Task: estimate the HSE06+BSE result for ScAl$_{2}$Ga$_{2}$N$_{5}$ (I$\bar{4}$m2, #119).
Answer: binding energy of the lowest zero-momentum exciton 0.303 eV and n$_{BSE}$(589 nm) 2.340

Q: What does LDA+U give for MgO (Fm-3m)?
A: The atomic volume is 9.0 A^3/atom.
As measured, it has a volume of 9.34 Å³/atom (diffraction).